[DFT-HSE06] HfP2O7 (hafnium pyrophosphate) (P21/c, #14): calculated band gap = 7.12 eV
[DFT-r2SCAN] CaCo2O4 (Fd-3m, #227): calculated band gap = 1.73 eV
[GW (G₀W₀@r²SCAN)] HgBeTe2 (Pna21), start: r²SCAN: calculated band gap = 2.16 eV
[r²SCAN+D4] W2Si3As3SeS3 (P-6, #174): calculated band gap = 1.06 eV
[r²SCANh] Mg2Ti3O8 (P31c): calculated band gap = 4.28 eV
[DFT-HSE06] Rb3KGa4O8 (P212121, #19): calculated band gap = 4.87 eV
[DFT-HSE06] InSnGeAs (Pmn21, #31) (remark: without spin-orbit coupling): calculated band gap = 0.13 eV
[r²SCANh] KBi(IO3)3(OH) (P-1): calculated band gap = 4.41 eV
[DFT-r2SCAN] La3CuO (Pnma): calculated band gap = 0.00 eV
[vdW-DF-cx] BiScSe3 (R3m, #160): calculated band gap = 1.02 eV
[DFT-HSE06] La3SbO3 (C2/c, #15): calculated band gap = 0.33 eV
[DFT-PBEsol] YMn2H (C2/m, #12): calculated band gap = 0.00 eV
[DFT-r2SCAN] Ba4Ru3O15 (Cmc21, #36): calculated band gap = 0.31 eV
[DFT-r2SCAN] Be2TiO4 (Cmmm, #65): calculated band gap = 1.09 eV
[r²SCAN+rVV10] hexagonal nickel(II) telluride: calculated band gap = 0.00 eV
[DFT-HSE06] ScGaO3 (C2/m): calculated band gap = 5.33 eV
[DFT-HSE06] triclinic tungsten trioxide (P-1, #2): calculated band gap = 2.99 eV [experiment: band gap 2.6 eV (δ (triclinic), before transition to ε phase near -40 C)]
[DFT-HSE06] Be2Ge3O8 (Pmn21, #31): calculated band gap = 4.28 eV
[DFT-HSE06] FeGa2N3 (I-4m2, #119): calculated band gap = 3.24 eV
[DFT-HSE06] K2CdSiTe2Se2 (Fmm2, #42): calculated band gap = 2.40 eV
[DFT-HSE06] MgSnO2F2 (Pmma): calculated band gap = 3.97 eV
[DFT-HSE06] Hf2ZrO3 (P-62m, #189): calculated band gap = 0.18 eV
[HSE06+D3] CuAsTeSe (Pnma, #62): calculated band gap = 0.97 eV
[DFT-HSE06] ZrAuIn (F-43m): calculated band gap = 0.68 eV
[DFT-HSE06] Zn4SbPI2 (I-42m): calculated band gap = 2.10 eV
[r²SCAN+U] InV7O18 (P1, #1): calculated band gap = 1.09 eV
[r²SCANh] Zn2P2S (I-4m2, #119): calculated band gap = 2.40 eV
[r²SCAN+rVV10] HfTa2Sb (P42/mmc, #131): calculated band gap = 0.00 eV
[DFT-HSE06] ClO3F (R3m, #160): calculated band gap = 6.72 eV
[an optimally tuned hybrid with spin-orbit coupling] Cs5Ta2Nb3O10F10 (Cm): calculated band gap = 5.48 eV
[optB86b-vdW] BiSb3Te6 (R-3m, #166): calculated band gap = 0.00 eV [experiment: BiSb3Te6 (alloy, R-3m): band gap 0.17 eV (FTIR absorption edge)]
[r²SCAN+rVV10] NiPtP4 (P21/c, #14): calculated band gap = 0.09 eV